Computed values

## NaCsS (#194)
PBEsol results
c<sub>33</sub>: 25.03 GPa
c<sub>44</sub>: 13.44 GPa
ν<sub>VRH</sub>: 0.247
polycrystalline longitudinal sound velocity: 3.405 km s⁻¹
v<sub>t</sub> (polycrystal): 1.973 km s⁻¹
elastic Debye temperature θ<sub>D</sub>: 206.9 K

## W<sub>5</sub>Ta<sub>4</sub> (#164)
r²SCAN+SOC results
average volume per atom: 16.7 Å³ per atom

## WNb<sub>2</sub>Si<sub>6</sub> (#21)
OFR2 results
remark: doubtful: it includes the strain energy of another functional's geometry
formation energy: -0.43 eV per atom

## TlO<sub>3</sub>Cl (#160)
RS-DDH results
computed bandgap: 6.66 eV

## Tl<sub>2</sub>CaSiSe<sub>4</sub> (#121)
PBEsol results
CBM effective mass: 0.44 m_0

## AlPdMo<sub>3</sub>Ti<sub>3</sub> (#146)
r²SCAN results
average DOS within approximately ±0.2 eV of the Fermi level: 0.982 states/eV per atom

## Tl<sub>2</sub>MgCaCl<sub>6</sub> (#148)
LDA results
remark: doubtful: it includes the strain energy of another functional's geometry
formation energy: -1.82 eV per atom

## hexagonal diamond Si (P63/mmc), +2% biaxial strain in the (11-20) plane
LDA results
remark: without LO-TO splitting
maximum zone-center phonon frequency (no LO-TO splitting): 496 cm^-1
measured: unstrained Si (4-layer polytype, P63/mmc): highest zone-centre phonon 516 cm⁻¹ (powder, Raman at room temperature)